DFT results

Compound & Space group & System & Theory & Remark & Result & experimental value \\
\hline
(0001)-oriented Mg$_2$PtSi surface & P6$_3$/mmc, No. 194 & - & RPBE & - & adsorption energy of H by RPBE -0.39 eV; adsorption energy of CO by RPBE -0.83 eV; adsorption energy of H less that of CO by RPBE 0.44 eV & - \\
(111)-oriented silicon with 66.7% As and 33.3% H surface coverage at +0.7% strain & - & - & our DFT code (LDA) & - & grafting energy -0.231 eV per site; ionisation potential 5.12 eV; electron affinity 4.70 eV & - \\
NaTaF6 & R-3 & (2-1-16) surface & r²SCAN+rVV10 & - & surface energy 0.30 J/m² & - \\
900 °C-grown Ge with 10^19.63/cm³ Ga doping & - & - & HSE (25% exact exchange in Si, 33% in Ge) defect energies with mass action & an upper limit & log10 of the compensating charge per cm³ 12 & - \\
L10 AgAu & P4/mmm, No. 123 & - & DFT (r2SCAN) & - & calculated band gap 0.00 eV & - \\
(11$\bar{2}$0)-oriented RbAuTe surface & P6$_3$/mmc, No. 194 & - & DFT-PBE & - & ionization potential 4.01 eV & - \\
LaScO$_3$ & R3c, No. 161 & - & DFT (r2SCAN) & - & formation energy -3.81 eV per atom & - \\
Mg$_3$Pt$_4$Hg & P4/mmm, No. 123 & - & DFT (r2SCAN) & - & net magnetic moment 0.00 μB per atom & - \\
F on a 3-fold site in a 2 nm HfO$_2$ film over a 1.1 nm SiO$_2$ interfacial layer with a +0.2 V dipole layer & - & - & VASP (HSE06 single points, Freysoldt) & - & binding energy 0.000 eV; log10 of the threshold drift in mV -0.990; log10 of the gate leakage in A/cm² -2.49; log10 of the telegraph noise in µV 1.93 & - \\
La2ScAg & Fm-3m & - & DFT-PBE & - & volume 29.3 Å³ per atom & - \\
Al$_4$GeAs$_2$I$_2$ & C222$_1$, No. 20 & - & r²SCAN+rVV10 & - & volume 27.5 Å³ per atom & - \\
In$_4$As$_3$Sb at a strain of −1% & - & - & VASP (mBJ) & - & radiative coefficient B 0.107 10⁻¹⁰ cm³/s; log10 of the direct electron Auger coefficient Cn -25.84 cm⁶/s; height of the lowest X or L valley 0.830 eV & - \\
(0001)-oriented BaInSnH surface & P3m1, No. 156 & - & r²SCAN+rVV10 & may be polar & surface energy 0.73 J/m² & - \\
ThNi & Pnma, No. 62 & - & DFT-PBE & - & density 11.18 g/cm³; energy above competing phases -46 meV/atom; cohesive energy 5.97 eV/atom; states at Fermi level 0.87 per eV per atom & - \\
CsLa$_8$Sb$_4$ & P4/mmm, No. 123 & no spin & DFT-PBE & - & volume 43.6 Å³ per atom & - \\
Ba$_2$NiThO$_6$ & Fm$\bar{3}$m, No. 225 & - & r²SCAN+U & - & formation energy -2.73 eV per atom & - \\
Rb3Cu4Se4 & C2/m & (40-1) surface & DFT-PBE & - & work function 3.38 eV & - \\
NiAs-type PtBi & - & - & DFT (r2SCAN) & - & volume 23.0 Å³ per atom & volume 22.13 Å³/atom (diffraction) \\
Hf$_3$Mn$_3$BAs$_2$ & P$\bar{6}$2m, No. 189 & - & DFT (r2SCAN) & - & net magnetic moment 0.91 μB per atom & - \\
Lu2CI2 & R-3m & - & optB86b-vdW & - & barrier to sliding 1.02 meV/Å² & - \\
LaYSiI & P3m1 & - & DFT (r2SCAN) & - & volume 31.4 Å³ per atom & - \\
WSe2, doped with 10^20.6 cm⁻³ Nb, grown at 1000 °C with anion share 0.75 & - & - & HSE06 defect energies with mass action & an upper limit & log10 of the compensating charge per cm³ 12 & - \\
(110)-oriented Cs$_3$SrSnCl$_7$ surface & I4mm, No. 107 & - & r²SCAN+rVV10 & - & surface energy 0.21 J/m² & - \\
PdInCl$_7$ & C222, No. 21 & - & hybrid DFT (HSE06) & - & calculated least direct gap 2.26 eV & - \\